Computed values

AgIrTe4 (space group P2/m); HSE06; calculated SOC-corrected band gap 0.00 eV
Sr6IrAu2 (space group Pnnm); r²SCAN; calculated SOC-corrected band gap 0.00 eV
Ni4PdPt (space group Pmmm); r²SCAN; calculated SOC-corrected band gap 0.00 eV
NiSbS (space group P2_1/c); r²SCAN; calculated SOC-corrected band gap 0.00 eV [experiment: NiSbS (P213): band gap 0 eV (metallic, no gap)]
NiPt2Si4 (space group R-3m); r²SCAN; calculated SOC-corrected band gap 0.00 eV
ScPt2Zn2 (space group P2_1/m); r²SCAN; calculated SOC-corrected band gap 0.00 eV
HfZn11Al (space group C2/m); r²SCAN; calculated SOC-corrected band gap 0.00 eV
LaAuGaAl2 (space group Imm2); r²SCAN; calculated SOC-corrected band gap 0.00 eV
Ba8SrAu6 (space group R-3); r²SCAN+rVV10; calculated SOC-corrected band gap 0.00 eV
Pt3Ga (space group I4/mcm); r²SCAN; calculated SOC-corrected band gap 0.00 eV
Ni3Ir (space group Pmmn); r²SCAN; calculated SOC-corrected band gap 0.00 eV
NiRh4Ir2Pt2 (space group C2/m); r²SCAN; calculated SOC-corrected band gap 0.00 eV